Simulation summary

In3Ga2AlSb6 (space group #156) was studied in PET-OMat-S (machine-learned potential), where its lowest optical phonon at the zone centre (negative if imaginary) equals 23.18 cm⁻¹. CaCu5-type LaCo5 was studied in LDA, where its net moment equals 1.09 μB per atom. In the lab, LaCo5 (P6/mmm) shows a saturation moment per atom of 1.21 μB. Ti3V2N5 (space group Immm) was studied in PET-MAD-S 1.6 (machine-learned potential), where its volume equals 9.2 Å³ per atom. Within SevenNet-l3i5 (machine-learned potential), KInSe2 (space group #115) (remark: doubtful: the cell is unstable against strain in DFT) is found to have a bulk modulus of 23 GPa. GdPd3 (space group #221) (biaxially strained by +1.6% in the (110) plane) was studied in PBEsol, where its volume equals 17.2 Å³ per atom. In experiments on unstrained GdPd3 (Pm-3m), the volume is 16.98 Å³/atom (diffraction). ZrTi3O8 (space group C222) (-1.2% biaxial strain in the (100) plane) was studied in PET-OMat-S (machine-learned potential), where its volume equals 12.3 Å³ per atom. NiAuMg2 (space group #123) (biaxially strained by -1% in the (110) plane) was studied in revPBE, where its volume equals 16.5 Å³ per atom. SrCaAl2O6 (space group #123) (cell parameters taken from SrCaFe2O6) was studied in PBEsol, where its density of states within about 0.2 eV of the Fermi level equals 0.627 states/eV per atom. Within PBE, Dy2CrBC (space group Pnma) is found to have an energy of formation of -0.14 eV per atom. Fe2AlO4 (space group #74) was studied in SevenNet-0 (machine-learned potential) (remark: not the ground state), where its volume equals 10.7 Å³ per atom. Within LDA, CdZn2Sn (space group #216) is found to have a mean Fermi velocity of 10.73 10⁵ m/s. CdZnTe2 (space group P-4m2) (-2% biaxial strain in the (001) plane) was studied in HSE06@PBE, where its calculated band gap equals 1.46 eV. PbSnO2 (space group P4/nmm) (+1.6% biaxial strain in the (001) plane, other dimensions held) was studied in PBE+D3(BJ), where its energy relative to the unstrained cell equals 3.840 meV/atom and its mean in-plane stress, positive in tension equals 2.238 GPa. tetragonal lead(II) titanate (+1.5% [110] uniaxial strain) was studied in PBEsol (remark: doubtful), where its static permittivity equals 128.3. Experiment gives unstrained PbTiO3 (perovskite, P4mm) a static permittivity of 200 (approximate value). Within SevenNet-l3i5 (machine-learned potential), KLiH2O2 (space group #38) is found to have a volume of 12.7 Å³ per atom. FeCoPt2 (space group Cmmm) was studied in EAM (force field), where its bulk modulus equals 224 GPa. Within PET-MAD-S 1.6 (machine-learned potential), InAl3P2As2 (space group #160) (biaxially strained by -2.25% in the (0001) plane) is found to have an energy relative to the unstrained cell of 11.61 meV/atom and a mean in-plane stress, positive in tension of -3.724 GPa. SiO2 (space group P6222) (at 9 GPa) was studied in HSE06, where its calculated smallest direct gap equals 7.755 eV. In the lab, SiO2 (P42/mnm) at ambient pressure shows an optical gap of 8.75 eV (single crystal, 290 K, optical absorption threshold). An isolated sheet of Ga2Te2ClI (both in-plane lattice constants changed by +0.75%) was studied in PBEsol (remark: doubtful), where its electron affinity equals 4.41 eV. RbAg7Co2O6 (space group C2/m) was studied in PBE+U, where its energy of formation equals -0.58 eV per atom. Within AM05, SrAg2ZrSe4 (space group #35) is found to have a mean electron mass of 0.39 electron masses. ordered Mg0.25Zn0.75O (space group #156) (under 9 GPa pressure) was studied in PBEsol, where its calculated band gap equals 1.05 eV. In experiments on Mg0.25Zn0.75O (alloy, wurtzite, P63mc), the band gap is 3.8 eV (film, 300 K, optical absorption). Ni (nickel) was studied in WC, where its density of states within about 0.2 eV of the Fermi level equals 1.601 states/eV per atom, its mean Fermi velocity equals 2.928 10⁵ m/s, its spin polarisation near the Fermi level equals -78.43 % and its largest spin moment on one atom equals 0.672 μB. Experiment gives Ni (Fm-3m) an ordered moment of 0.6 μB (for Ni, reduced to saturation at 0 K). Au2Ni3Sn2 (space group #12) (-0.75% [001] uniaxial strain) was studied in PBE, where its longest distance from Ni to its first shell of neighbours equals 2.679 Å and its mean transverse strain equals 0.339 %.